DFT results

[r2SCAN+rVV10] Pb2ZnO2Cl2 (C2/m): average volume per atom = 19.8 Å³ per atom
[DFT (r2SCAN)] Nb3Mo13 (Amm2): average volume per atom = 16.0 Å³ per atom
[DFT-PBEsol] ZnTiO3 (R-3), R-3 order with 38% unlike pairs: average volume per atom = 10.4 Å³ per atom
[DFT (r2SCAN)] Ba2Ir3O8 (C2/m), -1.2% biaxial strain in the (001) plane: average volume per atom = 15.0 Å³ per atom
[DFT (r2SCAN)] TiS (P63/mmc), at 3 GPa: average volume per atom = 14.5 Å³ per atom; vs observed: TiS (P63/mmc) at ambient pressure: volume = 15.18 Å³/atom (diffraction)
[SOGGA] NbPt3 (Pm-3m): average volume per atom = 15.2 Å³ per atom; vs observed: NbPt3 (P21/m): volume = 15.35 Å³/atom (diffraction)
[PET-OMat-S (machine-learned potential)] Ca2IrNi3P4 (P-4m2), at 8 GPa: average volume per atom = 14.1 Å³ per atom
[DFT (r2SCAN)] NaTlO (Pmmn): average volume per atom = 20.2 Å³ per atom
[DFT (r2SCAN)] Ga2B3NSb4 (R3m): average volume per atom = 19.6 Å³ per atom
[PET-OMAD-S (machine-learned potential)] In3Ga2BAs6 (P3m1): average volume per atom = 23.9 Å³ per atom
[r2SCAN+D3(BJ)] molybdenum diphosphide (Cmc2_1), +0.75% axial strain in the [100] direction: average volume per atom = 14.6 Å³ per atom
[PET-OMat-S (machine-learned potential)] dicobalt silicide (P6_3/mmc): average volume per atom = 10.7 Å³ per atom; vs observed: Co2Si (Pnma): volume = 10.89 Å³/atom (diffraction)